Calculated properties

Ge2SSe [P21/m], sheet, 2 layers | HSE06@PBE | ionization energy 5.02 eV; vs measured: Ge2SSe (alloy, Pnma): ionisation energy 5.6 eV (XPS)
fluorite CdF2 [Fm-3m], (111) surface, 19.0 Å film | PBE0@PBE | ionization energy 10.38 eV; vs measured: CdF2 (Fm-3m): ionisation energy 11.7 eV (photoemission threshold, UPS)
rhombohedral Ge1 Sb2 Se2 Te2 [R3m], ultrathin sheet, 1-layer-thick film | rev-vdW-DF2 (remark: doubtful) | ionization energy 4.84 eV
(010) monoclinic Ge5 S1 Te4 surface [Cm], 4.1 Å thick | DFT-LDA | ionization energy 4.72 eV